Experiment gives Ag (Fm-3m) a bulk modulus of 101 GPa (fcc, 298 K). We ran PBE on Ag (Fm-3m) and found that its bulk modulus K is 92 GPa.
We ran SevenNet-0 (machine-learned potential) on the calcium zinc oxide CaZn2O3 (P3m1, trigonal) and found that its bulk modulus K is 98 GPa.
In experiments on Pt (Fm-3m), the bulk modulus is 288.4 GPa (extrapolated to 0 K). When platinum is calculated with PBE+rVV10L, the bulk modulus K is 262 GPa.
When ZnTe (F-43m) is measured, the bulk modulus is 51 GPa. We ran LDA on zinc telluride (R3m, rhombohedral) and found that its bulk modulus K is 56 GPa.
We ran Stillinger-Weber (force field) on ordered Hg0.5Zn0.5Se0.5Te0.5 (R3m, rhombohedral) and found that its bulk modulus K is 55 GPa.
We ran PBEsol on copper(II) sulfide (F-43m, cubic) and found that its bulk modulus K is 97 GPa.
As measured, SnSe (Pnma) has a bulk modulus of 31 GPa (isothermal). When rock-salt SnSe (Fm-3m) is calculated with PW91, the bulk modulus K is 50 GPa.
When Nb (Im-3m) is measured, the bulk modulus is 170.3 GPa (bcc). When niobium is calculated with PET-OMAD-S (machine-learned potential), the bulk modulus K is 147 GPa.